First-principles data

Task: estimate the r2SCAN meta-GGA result for Mg6PdSb (space group Amm2).
Answer: density of electronic states g(E) within roughly 0.2 eV on either side of the Fermi level 0.408 states/eV per atom

Task: estimate the r2SCAN meta-GGA result for IrAl3 (space group R-3m) ([1-100] axis strained uniaxially by -1.6%).
Answer: computed Eg 0.00 eV

Q: What does vdW-DF-cx give for NiCu2Al (space group R-3m) (+0.75% uniaxial strain along [0001])?
A: The cell volume per atom is 12.1 Å3/atom.

Q: What does GFN1-xTB (tight binding) give for Chevrel-phase NaMo6Se8 (under biaxial strain of +1.2% in the (0001) plane)?
A: The cell volume per atom is 20.6 Å3/atom.
Measurements on unstrained NaMo6Se8 (R-3) find a volume of 20.66 Å³/atom (300 K, diffraction).

Q: What does r2SCAN meta-GGA give for wurtzite BeTe (space group P63mc)?
A: The computed Eg is 2.52 eV.
Experimentally, BeTe (F-43m) has a band gap of 2.8 eV.

Q: What does PW91 give for TiV3O8 (space group Pmm2) (remark: doubtful: it includes the strain energy of another functional's geometry)?
A: The formation energy per atom is -2.59 eV per atom.

Task: estimate the DFT-LDA result for InGaAl2Sb4 (space group Pmm2).
Answer: frequency of the lowest Γ-point optical mode (negative values denote imaginary frequencies) 43.75 1/cm

Q: What does PET-OMat-S+D3(BJ) (machine-learned potential) give for Al2PAs (space group R3m)?
A: The bulk modulus B is 81 GPa.

Q: What does DFT (PBE) give for a sheet of NbSe2 (+3% uniaxial strain along a shortest lattice vector)?
A: The density of electronic states g(E) within roughly 0.2 eV on either side of the Fermi level is 0.687 states/eV per atom, the ΔE vs. the undeformed cell is 5.510 meV per atom and the uniaxial stress (tension positive) is 1.827 N/m.

Q: What does DFT (PBEsol) give for LuCo4B (space group P6/mmm) (on the lattice of YCo4B)?
A: The mean nearest-neighbor separation is 2.224 angstrom and the mean radius of the first coordination shell around the lutetium site is 2.966 angstrom.

Task: estimate the DFT (PBEsol) result for BaPbZr2O6 (space group Amm2) (-2% biaxial strain in the (100) plane).
Answer: ΔE vs. the undeformed cell 12.72 meV per atom and average in-plane stress (σxx + σyy)/2 (tensile > 0) -7.061 GPa

Task: estimate the r²SCAN+rVV10 result for YReOs2Si2 (space group Cmmm) (at 4.5 GPa).
Answer: computed Eg 0.00 eV

Q: What does DFT (PBE) give for La3Si2N3O4 (space group Immm)?
A: The first-shell Si bond distance (max.) is 1.879 angstrom.

Task: estimate the DFT (PBEsol) result for CoAl2 (space group P-3m1).
Answer: frequency of the lowest Γ-point optical mode (negative values denote imaginary frequencies) 174.5 1/cm

Q: What does DFT (PBE) give for WMoIrAg (space group Pmm2)?
A: The density of electronic states g(E) within roughly 0.2 eV on either side of the Fermi level is 0.671 states/eV per atom and the Fermi velocity averaged over the Fermi surface is 4.004 10⁵ m/s.

Q: What does DFT (PBE) give for HfZrS4 (space group P2/m) (ε_biax = +2% in the (100) plane, all other strains zero)?
A: The hole eff. mass (directional harmonic avg.) is 0.713 m₀.

Q: What does DFT (PBE) give for Si2TeO3 (space group C2)?
A: The calculated density is 3.203 g cm⁻³, the mean nearest-neighbor separation is 1.781 angstrom, the a-axis length is 8.953 angstrom, the lattice parameter b is 4.983 angstrom, the cell parameter along the c axis is 6.032 angstrom and the lattice parameter β (conventional cell) is 116.7 °.

Q: What does r2SCAN meta-GGA give for Fe (space group I4/mmm)?
A: The cell volume per atom is 11.4 Å3/atom.
In experiments on Fe (Im-3m), the volume is 11.84 Å³/atom (diffraction).

Task: estimate the HSE06@PBE result for moganite (SiO2) (space group C2/c).
Answer: computed Eg 7.59 eV
Experimentally, SiO2 (amorphous) has a band gap of 9.1 eV.

Task: estimate the WC result for GaAl2As3 (space group P3m1).
Answer: computed Eg 1.05 eV

Q: What does PBE+U give for GeTi2O6 (space group C222)?
A: The electron band mass is 1.54 m₀.

Q: What does vdW-DF2 give for Rh2CdSn (space group Fm-3m) (at 2.5 GPa)?
A: The density of electronic states g(E) within roughly 0.2 eV on either side of the Fermi level is 0.697 states/eV per atom and the Fermi velocity averaged over the Fermi surface is 3.602 10⁵ m/s.

Task: estimate the PBE+D3(BJ) result for NbMoS2Se2 (space group Pm).
Answer: cell volume per atom 18.8 Å3/atom

Task: estimate the PET-OMAD-S (machine-learned potential) result for rock-salt LaP (space group Fm-3m).
Answer: cell volume per atom 26.9 Å3/atom
In experiments on it, the volume is 27.18 Å³/atom (diffraction).

Task: estimate the PET-OMat-S (machine-learned potential) result for Co3Au3Sn2 (space group P-6m2) (under biaxial strain of +1.5% in the (0001) plane).
Answer: ΔE vs. the undeformed cell 2.426 meV per atom and average in-plane stress (σxx + σyy)/2 (tensile > 0) 1.588 GPa

Task: estimate the DFT (PBEsol) result for MnNi2CoB2 (space group Cm).
Answer: mean bond length between the Ni site and its 15 nearest neighbours 2.456 angstrom

Task: estimate the r2SCAN meta-GGA result for Mg2CaHgO4 (space group R3m).
Answer: computed Eg 1.56 eV

Task: estimate the r2SCAN meta-GGA result for rock-salt NaF (space group Fm-3m) (at 4 GPa).
Answer: a-axis length 4.481 angstrom, calculated density 3.100 g cm⁻³, mean nearest-neighbor separation 2.240 angstrom, d_min(Na–first shell) 2.240 angstrom, first-shell Na bond distance (max.) 2.240 angstrom and volume strain εV -6.473 %
Measurements on NaF (villiaumite, Fm-3m) at ambient pressure find a density of 2.8 g/cm³ (from specific gravity). Measurements on NaF (villiaumite, rock salt, Fm-3m) at ambient pressure find a = 4.634 Å (298 K, X-ray diffraction).

Q: What does DFT (PBE) give for Er2Ti6Fe7In15 (space group C2)?
A: The a-axis length is 13.06 angstrom, the lattice parameter b is 13.23 angstrom, the cell parameter along the c axis is 9.223 angstrom and the lattice parameter β (conventional cell) is 134.5 °.

Q: What does DFT-LDA give for MgZnSbI (space group P3m1) (remark: doubtful: the cell is unstable against strain in DFT)?
A: The elastic stiffness c11 is 41.84 GPa, the elastic stiffness c12 is 48.73 GPa, the elastic stiffness c13 is 19.69 GPa, the elastic stiffness c33 is 39.94 GPa and the elastic stiffness c44 is 6.15 GPa.

Q: What does PBE+U give for SrCaTiMnO6 (space group Pmmm)?
A: The largest atomic spin magnetic moment is 2.943 Bohr magnetons.

Task: estimate the TPSS result for NbP (space group P63/mmc) (remark: doubtful).
Answer: Fermi velocity averaged over the Fermi surface 2.925 10⁵ m/s